| Crystal | Symmetry | System | Theory | Calculated band gap [eV] | experiment |
|---|---|---|---|---|---|
| V₅Ge | Cmmm, no. 65 | fixed V₅Sn cell | LDA | 0.00 | - |
| LaN | I4̄3m, no. 217 | - | LDA | 0.83 | - |
| Pb₆SSe₅ | C2/m, no. 12 | - | HSE06 | 0.80 | - |
| MgCdZn2O4 | Cmmm | +1.5% shear strain between [010] and [001] | HSE06 | 2.52 | - |
| NiGa₂S₄ | C2/m, no. 12 | -4.5% strain applied along the [010] axis | HSE06 | 1.72 | unstrained NiGa2S4 (trigonal layered, P-3m1): optical gap 1.5 eV (single crystal, reflectance with Kramers-Kronig analysis) |
| weberite-type La3TaO7 | Cmcm | +1% uniaxial strain along [100] | N12 | 3.49 | unstrained La3TaO7 (orthorhombic weberite, Cmcm): band gap 4.6 eV |
| ordered Ti₀.₅Zr₀.₅B | Amm2, no. 38 | - | r2SCAN | 0.00 | - |
| In₅AlP₄Sb₂ | P3m1, no. 156 | ε = +1.5% along [11̄00], all other strain components zero | r2SCAN | 0.00 | - |